As measured, SrCd (Pm-3m) has a volume of 32.07 Å³/atom (diffraction). SrCd (space group Pm-3m) was studied in PBEsol, where its volume equals 31 Å³/atom.